DFT results

We ran r2SCAN+D3(BJ) on Li2CdSnS4 (space group I-42m) and found that its calculated bandgap is 2.38 eV. Experimentally, Li2CdSnS4 (Pmn21) has a band gap of 3.26 eV (powder, diffuse reflectance).
When monoclinic La₂H₂Te₂SeS (space group Pm, #6) is calculated with HSE, the calculated bandgap is 2.76 eV.